Computed values

| formula | symmetry | system | observed | method | remark | result |
|---|---|---|---|---|---|---|
| orthorhombic TiGeO4 | Pnc2, no. 30 | - | - | GGA-PBE | doubtful | harmonic average of the effective mass of holes over crystal directions 1.936 m0 |
| Au2BiSn | P-6m2 | - | - | GGA-PBEsol | without LO-TO splitting | ω_max(Γ) 158 1/cm |
| hexagonal ThRh2 | P6_3/mmc, no. 194 | - | volume = 18.09 Å³/atom (diffraction) | r²SCAN+SOC | - | volume per atom 18.9 Å³ per atom |
| hexagonal TaW4CN4 | P-6m2, no. 187 | - | - | PET-OMAD-S (machine-learned potential) | - | C44 139.9 GPa |
| B2NP | Pmm2 | at 1 GPa | - | GFN1-xTB (tight binding) | doubtful | harmonic average of the effective mass of holes over crystal directions 0.663 m0 |
| hexagonal TaSiC2 | P6_3mc, no. 186 | -2.25% [1-100] uniaxial strain | - | GGA-PBEsol | - | N(E) within ~0.2 eV of E_F 0.370 states/eV per atom; strain-induced change in total energy 6.547 meV atom⁻¹; uniaxial tensile stress (negative in compression) -7.553 GPa |
| orthorhombic TaNb2C3 | Immm, no. 71 | constrained to the TaNb2N3 lattice | - | optB88-vdW | - | N(E) within ~0.2 eV of E_F 0.321 states/eV per atom |
| low quartz (silica) | - | - | highest zone-centre phonon = 1157 cm⁻¹ (1.5 K, infrared reflectivity fit) | BKS (force field) | without LO-TO splitting | ω_max(Γ) 1228 1/cm |
| monoclinic ordered GeSe0.75Te0.25 | Pm, no. 6 | - | - | LDA | doubtful: it includes the strain energy of another functional's geometry | enthalpy of formation -0.15 eV per atom |
| orthorhombic VSi | Cmmm, no. 65 | - | - | MACE-MPA-0 (machine-learned potential) | - | volume per atom 13.0 Å³ per atom |
| hexagonal TlScS2 | P6_3/mmc, no. 194 | under biaxial strain of -1% in the (0001) plane | - | GW (G₀W₀@PBEsol) | - | calculated smallest direct gap 2.894 eV |
| half-Heusler MnPtSn | - | pressurized to 6 GPa | MnPtSn (F-43m) at ambient pressure: volume = 20.48 Å³/atom (diffraction) | GGA-PBEsol | - | volume per atom 18.2 Å³ per atom |
| Zn2NBr | Pnma | - | - | GGA-PBE | - | longest N bond length in the first coordination shell 1.951 Å |
| tetragonal MnFePdNi | P4mm, no. 99 | strained +3.38% in shear between [100] and [001] | - | LDA | - | net magnetization 1.82 μB per atom |
| indium monosulfide | - | 2D sheet, in-plane uniaxial ε = +1.5%, ⊥ shortest lattice translation, other dimensions kept constant | - | PET-OMAD-S (machine-learned potential) | without LO-TO splitting | ω_max(Γ) 283 1/cm |
| molybdenum | - | -1.2% [111] uniaxial strain | unstrained Mo (Im-3m): volume = 15.58 Å³/atom (diffraction) | GGA-PBE | - | volume per atom 15.8 Å³ per atom |